{"compound": "hexagonal EuAuSb", "space_group": "P6_3/mmc", "method": "revPBE", "unit-cell edge length a [Å]": 4.773, "length of lattice vector c [Å]": 8.541, "observed": "a = 4.669, c = 8.486 Å"}
{"compound": "tetragonal Hf3Si2", "space_group": "P4/mbm", "method": "DFT (PBE)", "unit-cell edge length a [Å]": 7.030, "length of lattice vector c [Å]": 3.670, "observed": "a = 7, c = 3.671 Å (U3Si2 type)"}
{"compound": "anti-CdI2-type Ta2C", "method": "MS2", "unit-cell edge length a [Å]": 3.094, "length of lattice vector c [Å]": 4.920, "observed": "a = 3.1, c = 4.93 Å (hexagonal)"}
{"compound": "monoclinic H4B2O4", "space_group": "P2_1/c", "method": "vdW-DF-cx", "unit-cell edge length a [Å]": 7.317, "lattice constant b [Å]": 7.632, "length of lattice vector c [Å]": 7.098, "∠(a, c) [degrees]": 116.12}
{"compound": "rutile MnF2", "space_group": "P4_2/mnm", "method": "RPBE", "unit-cell edge length a [Å]": 5.030, "length of lattice vector c [Å]": 3.362, "observed": "a = 4.87, c = 3.28 Å (rutile)"}
{"compound": "A15 Nb3Sn", "method": "rVV10", "unit-cell edge length a [Å]": 5.353, "observed": "a = 5.291 Å (Cr3Si type, 75 at.% Nb)"}
{"compound": "orthorhombic BaSn2S5", "space_group": "Pccn", "method": "B3LYP", "unit-cell edge length a [Å]": 6.808, "lattice constant b [Å]": 10.885, "length of lattice vector c [Å]": 12.134, "observed": "a = 6.674, b = 10.607, c = 11.394 Å (293 K, diffraction, on the paper's own axes)"}
{"compound": "cubic TiBr4", "space_group": "Pa-3", "method": "vdW-DF3-opt2", "unit-cell edge length a [Å]": 11.025, "observed": "a = 11.25 Å (cubic, SnI4 type)"}